Simulation summary

DFT (r2SCAN) run on dibarium ferrite (Ba₂Fe₂O₅) (space group C2/c, No. 15) finished: ΔEf = -2.27 eV/atom
r²SCAN+U+rVV10 run on CoPO3F (space group Cmc21) finished: ΔEf = -2.22 eV/atom
DFT (r2SCAN) run on NaSr3TaO6 (space group R-3c) finished: ΔEf = -3.05 eV/atom
r²SCAN+rVV10 run on BiFe₂LaO₆ (space group R3̄, No. 148) finished: ΔEf = -2.17 eV/atom
HSEsol run on C₂Mg₃O₇ (space group P6̄2m, No. 189) finished: ΔEf = -2.10 eV/atom
DFT (r2SCAN) run on palladium trifluoride (PdF₃) (space group R3̄, No. 148) finished: ΔEf = -1.48 eV/atom; vs measured: formation enthalpy -482 kJ/mol
hybrid DFT (HSE06) run on LiLu₂NbO₆ (space group P2₁/c, No. 14) finished: ΔEf = -3.14 eV/atom
DFT (r2SCAN) run on AgS₂Y (space group P2₁2₁2₁, No. 19) finished: ΔEf = -1.56 eV/atom
DFT (r2SCAN) run on Fe₆MgP₄ (space group P6̄m2, No. 187) finished: ΔEf = -0.37 eV/atom
DFT (r2SCAN) run on Ni4Al4GeSi (space group P3m1) finished: ΔEf = -0.56 eV/atom
r²SCAN+rVV10 run on K₂O₅S₂ (space group P2₁/m, No. 11) finished: ΔEf = -1.73 eV/atom; vs measured: formation enthalpy -1534 kJ/mol (298 K)
DFT (r2SCAN) run on Cu3AuBe2 (space group C2221) finished: ΔEf = -0.07 eV/atom
r²SCAN+rVV10 run on CsSi2O3N (space group I212121) finished: ΔEf = -2.48 eV/atom
DFT (r2SCAN) run on LaYSe2 (space group R-3m) finished: ΔEf = -2.14 eV/atom
r²SCAN+rVV10 run on Cu2NbPN4 (space group Pc) finished: ΔEf = -0.47 eV/atom
r²SCAN+rVV10 run on Cu₂IO₆ (space group C2, No. 5) finished: ΔEf = -0.47 eV/atom
DFT-PBE run on MoN₃V₂ (space group R3̄m, No. 166) finished: ΔEf = -0.88 eV/atom
DFT-PBE run on half-Heusler TaCoSn (space group F-43m) finished: ΔEf = -0.28 eV/atom
DFT (r2SCAN) run on AsO₅Ta (space group P4/n, No. 85) finished: ΔEf = -2.21 eV/atom
DFT (r2SCAN) run on CuRhZn₂ (space group P4/mmm, No. 123) finished: ΔEf = -0.36 eV/atom
DFT-PBE run on molybdomenite (lead selenite) finished: ΔEf = -1.02 eV/atom; vs measured: formation enthalpy -127.3 kcal/mol, or -1.104 eV/atom (298 K)
DFT (r2SCAN) run on ZrNbSi (space group Pnma) finished: ΔEf = -0.81 eV/atom
hybrid DFT (HSE06) run on CaScNTe (space group P4/nmm) finished: ΔEf = -1.56 eV/atom
DFT (r2SCAN) run on O₁₂Rb₃Ta₃Y₂ (space group Cm, No. 8) finished: ΔEf = -3.06 eV/atom
DFT (r2SCAN) run on Er2CoGe2 (space group C2/m) finished: ΔEf = -0.78 eV/atom
DFT (r2SCAN) run on O₄TeZn (space group I4̄, No. 82) finished: ΔEf = -1.04 eV/atom
DFT-PBE run on HoTl (space group Cmcm, No. 63) finished: ΔEf = -0.30 eV/atom
DFT (r2SCAN) run on AlHfLu₂Re₅ (space group C2/m, No. 12) finished: ΔEf = -0.41 eV/atom
DFT (r2SCAN) run on As₇Fe₂Ge₅Rb₆ (space group Cm, No. 8) finished: ΔEf = -0.34 eV/atom
DFT-PBE run on Ga₂Pd₆Si (space group P6̄2m, No. 189) finished: ΔEf = -0.65 eV/atom
r²SCAN+rVV10 run on Co₃I₁₄Li₆ (space group P2/m, No. 10) finished: ΔEf = -0.74 eV/atom
r²SCAN+rVV10 run on thallium fluoride (TlF) (space group P4̄3m, No. 215) finished: ΔEf = -1.85 eV/atom; vs measured: TlF (Pbcm): formation enthalpy -325 kJ/mol, or -1.68 eV/atom (298 K)